Calculated properties

rhombohedral Sb (R-3m), at 1.5 GPa / GGA-PBE (remark: doubtful) / density of states within about 0.2 eV of the Fermi energy: 0.110 states/eV per atom
hexagonal TaNbVN₃ (P-6m2, #187), ordered, space group P-6m2, 14% unlike pairs / GGA-PBE (remark: doubtful: it includes the strain energy of another functional's geometry) / energy relative to the P3m1 ordering: -0.337 meV per atom
orthorhombic MgAl₂O₄ (Imma, #74), ε_biax = +2.4% in the (010) plane / PET-OMat-S (machine-learned potential) / E(ε) − E(0): 14.43 meV per atom / mean in-plane stress (negative in compression): 9.536 GPa
rhombohedral Bi₂Se₃ (R-3m, #166), ε_biax = +3% in the (0001) plane / DFT-LDA / mean atomic volume: 28 Å³ per atom; vs measured: unstrained Bi2Se3 (R-3m): volume = 28.38 Å³/atom (diffraction)
VPt2Si3 (Pmc21), -2.4% biaxial strain in the (001) plane / PET-OMAD-S (machine-learned potential) / E(ε) − E(0): 19.24 meV per atom / mean in-plane stress (negative in compression): -9.415 GPa
CdPbTe2 (P3m1) / GGA-PBEsol / theoretical electronic band gap: 0.7 eV
Pb4Se3S (Pm-3m) / r²SCAN / mean atomic volume: 29 Å³ per atom
Cu2Al2S3Se (C2) / PET-OMat-S (machine-learned potential) / softest optical mode frequency at q = 0 (negative if unstable): 67.15 cm⁻¹